Computed values

MACE-MPA-0 (machine-learned potential) predicts that Ni2MnGa(100) surface [#139] (7.6 Å film) has an E_surf of 1.79 J m⁻².
DFT (PBEsol) gives 1T-TiSe2 [P-3m1] (under -3.6% of biaxial strain in the (0001) plane) a DOS within ~0.4 eV of EF of 0.360 states/eV per atom.
MACE-MPA-0 (machine-learned potential) predicts that Pd4SiGe3 [#6] has a Hill shear modulus of 43.67 GPa, an E_Hill of 116.4 GPa, a highest phonon frequency at q = 0 for the cell used in the calculation of 290.1 1/cm, an excess enthalpy over a mechanical mixture of Pnma PdSi and Pnma PdGe of 5.453 meV per atom, a Poisson's ratio from the Hill-averaged bulk and shear moduli of 0.333 and a polycrystalline longitudinal elastic wave velocity vl of 4.469 km/s.
DFT (PBEsol) predicts that the neutral point defect V_{Al} (site 1 of 6) in CoPt3Al6 [#156] (30-atom cell) has an average outward displacement of the defect's nearest neighbors of -0.030 Å and a largest host-atom relaxation distance of 0.118 Å.
DFT (PBEsol) predicts that Au2AgSn(11-20) surface [#187] (8.4 Å film) has a DOS within ~0.2 eV of EF of 0.258 states/eV per atom.
PW91 predicts that a neutral Br interstitial in K3Cl2Br [P-6m2] (24-atom cell) has a calculated max. energy gap near EF of 3.044 eV and a calculated E_LUMO − E_HOMO of 0.000 eV.
HSEsol gives CuPt-ordered InGaAs2(11-20) surface (8.4 Å film) an ionization potential (IP) of 5.38 eV.
DFT-LDA predicts that Ag4WO4 [#139] has an electron band mass of 0.24 m_0.
DFT (PBE) gives the (010) surface of Co4HfZrSi4 [C2/m] (5.6 Å film) a calculated band gap Eg of 0.00 eV.
DFT (PBE) predicts that the point defect Se_{N} (next to 6 Sc) in Sc5AlN6 [#12] (1 in 12) has a substitution energy of 3.30 eV.
WC gives CsAgF3(100) surface [#140] (6.3 Å film) (remark: doubtful: it includes the strain energy of another functional's geometry) an E_surf of 0.32 J m⁻².
PBE+D3(BJ) gives the point defect P_{S} (site 3 of 3) in WMoS3Se [#156] (8.33% P) a lattice parameter a of 3.191 Å, a c of 12.06 Å, a ⟨d⟩ from the doped site to its 3 NNs of 2.427 Å and a relative change in volume per atom of -0.929 %.
PBEsol+D3(BJ) gives the (010) surface of MgBe3O4 [Cm] (5.7 Å film) a calculated minimum vertical band gap of 4.415 eV.
DFT (PBE) gives a 2D form of Sb2Se2Te an ionization potential (IP) of 5.54 eV.
DFT-LDA predicts that AgInSSe(11-20) surface [#160] (3.8 Å film) (remark: doubtful: it includes the strain energy of another functional's geometry) has an E_surf of 0.47 J m⁻².
HSE06@PBE gives a (11-20) slab of KBiS2 (about 10 Å thick, with Na for the outermost K) a calculated band gap Eg of 1.73 eV.
DFT (PBEsol) gives Mg2ZnO3(11-20) surface [#164] (7.5 Å film) an E_surf of 2.06 J m⁻².
DFT (PBE) gives Ti6CN5 [#65] a DOS within ~0.4 eV of EF of 0.391 states/eV per atom.
PBE+D3 predicts that ZnAs(001) surface [#61] (3.8 Å film) has an ionization potential (IP) of 4.71 eV.
DFT (PBE) predicts that Mn2SiGe [P21] has a magnetic moment per atom of 0.50 μB per atom. Experiment gives MnSi0.5Ge0.5 (alloy, B20 cubic chiral, P213) a saturation moment per atom of 0.5 μB (high-field magnetization).
r2SCAN+D3(BJ) gives a (100) film of Hf2Pd (about 8 Å thick, with Au for the outermost Pd) a DOS within ~0.2 eV of EF of 0.836 states/eV per atom.
SCAN predicts that HfZrBr8 [#3] (remark: doubtful) has a hole effective mass mh* harmonically averaged over directions of 1.377 m_0.
DFT (PBE) gives a sheet of BN [P-6m2] (5 layers) an electron affinity χ of 1.40 eV. Experiment gives BN (cubic, F-43m) an electron affinity of -0.3 eV.
DFT (PBEsol) predicts that TaWN2(100) surface [#44] (8.8 Å film) has a DOS within ~0.2 eV of EF of 0.367 states/eV per atom.